DFT results

Task: estimate the BEEF-vdW result for N substituting for S (site 2 of 3) in NbW2S3Te3 (Cm) (1 in 9).
Answer: average DOS within approximately ±0.4 eV of the Fermi level 0.397 states/eV per atom

Q: What does SCAN+rVV10 give for tetragonal Ba2SrCaO4 (P4/mmm) (remark: doubtful: the cell and its end members may not have kept one structure)?
A: The Sr3CaO4–Ba3CaO4 mixing energy (Pm-3m endmembers as reference) is 32.24 meV/atom.

Q: What does HISS give for hexagonal MgCu2(10-10) surface (P63/mmc) (film thickness 8.5 Å)?
A: The calculated energy gap is 0.0 eV.
In experiments on bulk MgCu2 (Fd-3m), the band gap is 0 eV (a metal, no gap).

Task: estimate the DFT-PBEsol result for a Ta-on-Mo substitution (site 2 of 2) in rhombohedral Mo2AlC (R3m) (sublattice concentration 1/14).
Answer: average DOS within approximately ±0.4 eV of the Fermi level 0.568 states/eV per atom

Q: What does DFT-r2SCAN give for orthorhombic Ti2AgAl3(010) surface (Cmmm) (film thickness 18.6 Å)?
A: The surface energy is 2.0 J/m^2.

Q: What does DFT-PBEsol give for an In-on-Ge substitution (4-fold site) in tetragonal Sr2Pt4AlGe3 (P-4m2) (sublattice concentration 1/12)?
A: The average DOS within approximately ±0.4 eV of the Fermi level is 0.546 states/eV per atom.

Task: estimate the rVV10 result for a sheet of monoclinic In5GaTeSe5 (Cm) (2-layer).
Answer: calculated direct gap Eg,dir 0.743 eV

Q: What does DFT-r2SCAN give for the (11-20) surface of SrCaNi3 (P3m1) (8.0 Å film)?
A: The average nearest-neighbor distance is 2.458 Å, the film thickness measured between the outermost atomic centers is 6.497 Å and the shortest interatomic contact is 2.297 Å.

Q: What does DFT-HSE06 give for a S-on-Se substitution in orthorhombic MgCd3SeTe3 (Amm2) (sublattice concentration 1/4) (remark: doubtful: it includes the strain energy of another functional's geometry)?
A: The ΔE_sub is 0.2 eV.

Task: estimate the DFT-r2SCAN result for In substituting for Ca (site 1 of 2) in NaCa2AgBr6 (R3) (1 in 6).
Answer: ΔE_sub 4.8 eV

Q: What does DFT-PBEsol give for tetragonal Sc2Mn2CSi2 (I4/mmm)?
A: The min. optical phonon freq. at Γ (imag. as negative) is 104.8 cm⁻¹.

Q: What does DFT-r2SCAN give for Ge3Si6C (R3m)?
A: The min. optical phonon freq. at Γ (imag. as negative) is 66.69 cm⁻¹.

Q: What does DFT-r2SCAN give for monoclinic NiV2O6(001) surface (C2/c) (film thickness 8.0 Å)?
A: The ionization potential (IP) is 7.9 eV.

Q: What does DFT-PBEsol give for a neutral Sr vacancy defect in cubic ordered Ba0.75Sr0.25Au (Im-3m) (cell size N_atoms = 32)?
A: The average DOS within approximately ±0.4 eV of the Fermi level is 0.678 states/eV per atom.

Task: estimate the DFT-r2SCAN result for monoclinic K2HSBr(010) surface (P21/m) (film thickness 12.0 Å).
Answer: CBM depth below vacuum 1.3 eV

Task: estimate the DFT-PBEsol result for orthorhombic V2TiMoO8 (Immm).
Answer: min. optical phonon freq. at Γ (imag. as negative) -168.9 cm⁻¹